HSE06 gives LaHgGa [P63/mmc] (lattice fixed to that of LaZnGa) a theoretical bandgap of 0.00 eV. MS-B86bl predicts that HfPd8 [I4/mmm] has a theoretical bandgap of 0.00 eV. PBEsol predicts that Rb2Pt3S4 [Fmmm] ((001) plane strained biaxially by -2%) has a theoretical bandgap of 1.26 eV. HSE06 gives NbCr2InB4 [Pmmm] a theoretical bandgap of 0.00 eV. PBEsol predicts that Ta3Nb2VAs3P3 [C2] has a theoretical bandgap of 0.00 eV. r²SCAN predicts that CoNi4Cu3 [Cmmm] has a theoretical bandgap of 0.00 eV. HSE06 predicts that Ga4BPAs4 [Imm2] has a theoretical bandgap of 0.96 eV. rVV10 gives C10H8As3O6Nb [C2] a theoretical bandgap of 1.56 eV. PBEsol+DMFT predicts that FePO4 (ferric phosphate) [I41/a] (external pressure of 6 GPa) has a theoretical bandgap of 5.26 eV. HSE06 predicts that TiVS2Se2 [P-3m1] has a theoretical bandgap of 0.00 eV. HSE06+D3(BJ) predicts that TaCoS2 [P21/c] (external pressure of 6 GPa) has a theoretical bandgap of 0.00 eV. PBEsol+SOC gives Nb4Mo3Co2 [P-3m1] a theoretical bandgap of 0.00 eV. GLLB-SC gives Sn5SiN8 [R-3m] a theoretical bandgap of 1.44 eV. DD-RSH-CAM gives Al8C2S7O [Cm] (+1.5% (010) biaxial strain, out-of-plane dimension fixed) a theoretical bandgap of 3.52 eV. PBEsol gives PdCo3SiGe3 [Cm] (-2.4% biaxial strain in the (100) plane, other dimensions held) a theoretical bandgap of 0.00 eV. LDA predicts that BaHfSe3 [Amm2] (remark: doubtful: the gap is so narrow that the bands may be crossed or inverted) has a theoretical bandgap of 0.11 eV. evGW0@r2SCAN predicts that CSe2 [Pa-3] (at 0.5 GPa) has a theoretical bandgap of 5.02 eV. LAK gives NbWO4 [Cmmm] a theoretical bandgap of 0.00 eV. BEEF-vdW gives FeAlO4 [P21/c] (remark: not the ground state) a theoretical bandgap of 0.00 eV. HSE06 predicts that Hf2ZrPbO8 [P-42m] has a theoretical bandgap of 3.82 eV. LDA predicts that ZnCdSe4 [P21/c] (strained +4.5% in shear between [001] and [010]) has a theoretical bandgap of 0.52 eV. PBEsol gives Mn3Pt [P-4m2] ([100] axis strained by +1.6%, remaining dimensions unchanged) a theoretical bandgap of 0.00 eV. In experiments on unstrained Mn3Pt (cubic L1_2, Pm-3m), the band gap is 0 eV (metallic, no gap). SCAN0 predicts that CsRbK2Ca4P4 [I4mm] has a theoretical bandgap of 3.09 eV. AM05 gives K2Ti4O9 (potassium tetratitanate) [C2/m] a theoretical bandgap of 3.25 eV. In experiments on it, the band gap is 3.54 eV (optical absorption edge).